Calculations on orthorhombic MgSO4 [Cmcm] with GGA-PBEsol yield a bulk modulus of 73 GPa. Experimentally, it has a bulk modulus of 64.11 GPa (neutron powder diffraction to 6.4 GPa at room temperature).
Calculations on trigonal Be2CdZn3Te6 [P3m1] with r2SCAN+D4 yield a hole mass (harmonic mean over directions) of 0.382 m_e.
Calculations on tetragonal K2Cd2F4BrCl [I4mm] with r2SCAN+D4 yield a volume of 21.7 Å³/atom.
Calculations on BiNbO4 [Pbcn] with GGA-PBEsol yield a volume of 14.0 Å³/atom. In the lab, BiNbO4 (P-1) shows a volume of 13.55 Å³/atom (diffraction).